Simulation summary

According to PBE0, monoclinic Ba3V4O13 in C2/c has a high-frequency dielectric constant of 3.12.
According to DFT (LDA), L12 ScPt3 has a mean atomic volume of 15.1 Å^3/atom. Experiment gives ScPt3 (Pm-3m) a volume of 15.50 Å³/atom (diffraction).
According to r²SCAN+rVV10, orthorhombic Tl3PS4 in Pnma has a cohesive energy of 3.38 eV atom⁻¹.
At the PBE+D3 level, monoclinic InNbO4 shows a unit-cell parameter a of 4.870 Å, a lattice parameter b of 5.832 Å, a c-axis length of 5.171 Å and an interaxial angle β of 91.00 degrees. In experiments on it, a = 4.843, b = 5.771, c = 5.149 Å (powder X-ray diffraction at ambient conditions, on the paper's own axes).
According to DFT-r2SCAN, scheelite-type PbWO4 in I4_1/a has a unit-cell parameter a of 5.486 Å and a c-axis length of 12.036 Å. When it is measured, a = 5.451, c = 12.034 Å (scheelite type).
According to RPBE, zinc-blende InP in F-43m has a longitudinal acoustic velocity (v_L) of 4.62 km s⁻¹, a shear wave velocity of 2.62 km s⁻¹ and a T_D of 286 K. In experiments on it, the longitudinal speed of sound is 5.16 km/s, the transverse speed of sound is 3.1 km/s (zincblende, 300 K) and the Debye temperature is 321 K.
At the DFT-r2SCAN level, orthorhombic MgIn2S4 in Imma shows a shear modulus (isotropic average) of 29.2 GPa, an aggregate Young's modulus of 77.4 GPa and an orientation-averaged Poisson's ratio of 0.327.
According to SCAN, B2 ScIr has a unit-cell parameter a of 3.196 Å. As measured, ScIr (Pm-3m) has a = 3.206 Å (diffraction).